DFT results

crystal & space group & system & experimental value & method & remark & result \\
\hline
NiAs-type titanium monoantimonide & - & uniaxial strain ε = +2% along [0001] & unstrained TiSb (P63/mmc): volume = 22.91 Å³/atom (diffraction) & PET-OMat-S (machine-learned potential) & - & cell volume per atom 22.4 A^3/atom \\
GeBi$_{2}$Te$_{4}$ & - & atomically thin sheet, -1.6% in-plane uniaxial strain perpendicular to the shortest lattice vector & - & PW91 & - & E$_{vac}$ − E$_{VBM}$ 4.99 eV \\
CrZn$_{2}$Te$_{3}$ & Imm2, orthorhombic & at p = 1.5 GPa & - & DFT (PBE) & - & cell volume per atom 28.9 A^3/atom \\
ordered Sn$_{0.1}$Ge$_{0.9}$ & R3m, rhombohedral & - & - & DFT-LDA & - & cell volume per atom 23.4 A^3/atom \\
LaAu & Cmcm & at 2 GPa & - & r2SCAN meta-GGA & - & lowest ω$_{opt}$(Γ) (< 0 if imaginary) 61.31 cm⁻¹ \\
VW$_{3}$ & Cmmm, orthorhombic & +2.4% (010) biaxial strain & - & DFT (PBEsol) & without LO-TO splitting & highest phonon wavenumber at q = 0 (without LO–TO splitting) 251 cm⁻¹ \\
FeCoB2 & I-4m2 & +1% uniaxial strain along [100] & - & PET-OMat-S (machine-learned potential) & - & cell volume per atom 7.9 A^3/atom \\
LaScNb$_{2}$O$_{8}$ & I$\bar{4}$, tetragonal & - & - & RPBE & doubtful & m$_{h}$* (harmonic average over directions) 1.821 m_0 \\
AgCu3Ni2Sn2 & Pm & -1% biaxial strain in the (001) plane & - & SevenNet-l3i5 (machine-learned potential) & - & cell volume per atom 14.6 A^3/atom \\
ordered SnS$_{0.5}$Se$_{0.5}$ & Amm2, orthorhombic & - & - & rev-vdW-DF2 & - & m$_{h}$* (harmonic average over directions) 0.095 m_0 \\
MoSi2-type Ti2Pd & I4/mmm & - & - & DFT-LDA & - & DOS near E$_{F}$ (about ±0.2 eV) 0.605 states/eV per atom; ⟨v$_{F}$⟩ 4.210 10⁵ m/s \\
InBN2 & P3m1 & at 6 GPa & - & GLLB-SC & - & calculated energy gap 1.56 eV \\
RbPb$_{2}$PBr$_{2}$ & P$\bar{6}$m2, hexagonal & (0001) biaxial strain, ε$_{∥}$ = +2%, ε$_{⊥}$ = 0 & - & RPBE & - & strain energy E$_{s}$ 4.520 meV per atom; average of the two in-plane principal stresses (tension taken as positive) 0.964 GPa \\
K$_{4}$Na$_{2}$Co$_{2}$O$_{5}$ & P4$_{2}$/mnm, tetragonal & - & - & PBE+U & - & calculated gap between occupied and unoccupied bands at the sampled k-points (may overestimate the band gap, reported as 0 below 0.1 eV) 1.29 eV \\
SnSiO4 & Cc & -1.5% uniaxial strain along [100] & - & HSE06@PBE & - & calculated minimum direct band gap 4.623 eV \\
Sc$_{3}$GaAl$_{2}$N$_{6}$ & Amm2, orthorhombic & - & - & DFT (PBEsol) & - & calculated energy gap 1.54 eV \\
In$_{2}$Al$_{5}$AsSb$_{4}$P$_{2}$ & Cm, monoclinic & uniaxial strain ε = +1% along [100] & - & HSE06+D3(BJ)-ATM & - & calculated energy gap 1.19 eV \\
TiCoCuAl & Pmm2 & - & - & r2SCAN meta-GGA & - & formation energy per atom -0.16 eV per atom \\
Fe$_{2}$CoPt$_{2}$Ni$_{3}$ & Pmm2, orthorhombic & - & - & DFT (PBE) & - & DOS near E$_{F}$ (about ±0.2 eV) 0.633 states/eV per atom; spin polarisation in the vicinity of the Fermi level -44.61 %; maximum site-projected spin moment 2.953 Bohr magnetons \\
rocksalt scandium antimonide & - & - & - & DFT (PBE) & without LO-TO splitting & highest phonon wavenumber at q = 0 (without LO–TO splitting) 207 cm⁻¹ \\
Al$_{4}$NPAs$_{2}$ & I$\bar{4}$, tetragonal & - & - & GFN1-xTB (tight binding) & - & single-crystal elastic constant C44 47.97 GPa; Voigt-Reuss-Hill Poisson ratio ν$_{VRH}$ 0.296; Vickers hardness H$_{V}$ from an empirical formula 5.303 GPa; polycrystalline longitudinal elastic wave velocity v$_{l}$ 5.990 km/s; polycrystalline shear wave velocity 3.226 km/s; Θ$_{D}$ (elastic) 404.5 K \\
lithium manganese(III) oxide & P2/c, monoclinic & at p = 6 GPa & - & PBE+U & - & net magnetization 0.00 μB per atom \\
ordered SnS$_{0.5}$Se$_{1.5}$ & - & atomically thin sheet & - & DFT (PBE) & - & E$_{vac}$ − E$_{CBM}$ 5.26 eV \\
ordered CdSe$_{0.75}$Te$_{0.25}$ & P3m1, trigonal & uniaxial strain ε = -1.5% along [0001] & - & HSE06 hybrid DFT & - & calculated energy gap 1.04 eV \\
rhombohedral tungsten disulfide & - & at p = 4.5 GPa & WS2 (3R, R3m) at ambient pressure: optical gap = 2.07 eV & LDA (VWN) & - & calculated energy gap 0.58 eV \\
FeNiF$_{4}$ & Cmmm, orthorhombic & - & - & DFT (PBE) & - & Voigt–Reuss–Hill shear modulus 33.13 GPa; E$_{Hill}$ 89.78 GPa; maximum site-projected spin moment 3.426 Bohr magnetons \\
ordered SnS$_{0.125}$Se$_{0.875}$ & Cm, monoclinic & - & - & rev-vdW-DF2 & doubtful & m$_{e}$* 0.21 m_0 \\
PdPt$_{2}$Si$_{3}$ & P4mm, tetragonal & - & - & SevenNet-l3i5 (machine-learned potential) & - & lowest ω$_{opt}$(Γ) (< 0 if imaginary) 35.75 cm⁻¹ \\
GeSi2O6 & C2 & - & - & rVV10 & - & m$_{e}$* 0.51 m_0 \\
Mn2FeNi & P4/mmm & - & - & PBE+rVV10L & - & DOS near E$_{F}$ (about ±0.2 eV) 0.923 states/eV per atom; spin polarisation in the vicinity of the Fermi level 35.70 %; maximum site-projected spin moment 3.467 Bohr magnetons \\
thallium iodide & - & atomically thin sheet & - & DFT (PBE) & - & E$_{vac}$ − E$_{CBM}$ 2.62 eV \\
Li$_{4}$AgInGe$_{2}$ & R$\bar{3}$m, rhombohedral & - & - & DFT (PBEsol) & - & lattice parameter a 4.444 Å; c-axis length 21.86 Å; mass per unit volume 5.273 g/cm^3; avg. NN distance r$_{NN}$ 2.668 Å \\